Simulation summary

PBEsol run on ZrTiNSe in P-6m2, hexagonal (remark: without LO-TO splitting) finished: highest zone-center phonon = 539 cm-1
PET-OMat-S (machine-learned potential) run on KBaV2O6 in Fm-3m, cubic finished: volume = 12.1 Å³/atom
SevenNet-l3i5 (machine-learned potential) run on Sr2ThLi2S5 in C2/m finished: volume = 23.5 Å³/atom
r²SCAN run on YCoSi in P4/nmm, tetragonal finished: magnetic moment = 0.09 μB/atom
r2SCAN+rVV10 run on AgBS2 in C2/c (remark: doubtful: it relaxed to a cell whose proportions differ from the given one's by over 8%) finished: formation energy = -0.36 eV/atom
r²SCAN run on Mg2Zn2SnPbO8 in C2/m, monoclinic, constrained to the Mg2Zn2SnGeO8 lattice finished: lowest optical phonon at the zone centre (negative if imaginary) = 77.70 cm⁻¹
SevenNet-l3i5 (machine-learned potential) run on AgCu in I41/amd, tetragonal finished: elastic constant C11 = 118.2 GPa, elastic constant C12 = 127.6 GPa, elastic constant C13 = 104.0 GPa, elastic constant C33 = 142.2 GPa, elastic constant C44 = 37.69 GPa
PBEsol+DMFT run on Ti2C in P-3m1, trigonal finished: largest lasting moment of a d shell in the paramagnet = 0.117 μB, largest instantaneous moment of a d shell = 1.561 μB, mass enhancement of the quasiparticles = 1.132
vdW-DF-cx run on SnCl2 in C2/m, monoclinic finished: volume = 27.0 Å³/atom [experimental value: SnCl2 (Pnma): volume 26.49 Å³/atom (diffraction)]
PBEsol run on Cs2K2OAt2 in I4/mmm, tetragonal (remark: doubtful) finished: mean electronic relative permittivity = 3.428, long-wavelength refractive index (mean over directions) = 1.851
vdW-DF-cx run on HfSnPt2Se8 in P2/m, monoclinic, [100] axis strained uniaxially by +2.4% finished: volume = 23.6 Å³/atom
PBEsol run on ScInAlGaN4 in Cm, monoclinic finished: calculated band gap = 1.80 eV
r²SCAN run on Ba2GeS2Se2 in P21/m, monoclinic finished: hole mass (harmonic mean over directions) = 0.728 m_e, highest zone-centre vibration of the computed cell = 397.4 cm⁻¹
MACE-MPA-0 (machine-learned potential) run on Pd2CdZn6 in P-62m, hexagonal (remark: without LO-TO splitting) finished: highest zone-center phonon = 186 cm-1
PET-OMAD-S+D3(BJ) (machine-learned potential) run on Mg2TeS in Cm, monoclinic finished: volume = 25.2 Å³/atom
LDA run on SrLaAu2Sb2 in P-3m1, trigonal finished: density of states within about 0.2 eV of the Fermi level = 0.366 states/eV per atom
HSE06 run on Pd5In2Cu in I4/mmm, tetragonal finished: volume = 15.7 Å³/atom
r²SCAN run on LuSc3O6 in R3, rhombohedral finished: static dielectric constant = 17.9
PBEsol run on Cs3RbTe2 in P-4m2, tetragonal, under an applied pressure of 0.5 GPa finished: lowest optical phonon at the zone centre (negative if imaginary) = 38.39 cm⁻¹, mean electronic relative permittivity = 3.681, long-wavelength refractive index (mean over directions) = 1.919, birefringence (extraordinary less ordinary index) = 0.001
PBEsol run on HfZrTaNb5S12 in P1, triclinic finished: bulk modulus = 67 GPa
PET-MAD-S 1.6 (machine-learned potential) run on stannite-type Cu2ZnGeSe4, [100] axis strained uniaxially by -1.2% (remark: without LO-TO splitting) finished: highest zone-center phonon = 250 cm-1
HSE06+D3(BJ) run on Pt4S2Se5Te in P3m1, trigonal (remark: doubtful: it relaxed to a cell whose proportions differ from the given one's by over 8%) finished: volume = 18.9 Å³/atom
PET-MAD-S 1.6 (machine-learned potential) run on GaCuO2 in C2/m finished: mean lattice thermal conductivity at 300 K = 31.92 W/(m K), mean lattice thermal conductivity at 300 K with a single isotope of each element = 32.56 W/(m K)
PET-OMAD-S (machine-learned potential) run on Mg2Ge4Te2SSe3 in Cm, monoclinic finished: formation energy = -0.48 eV/atom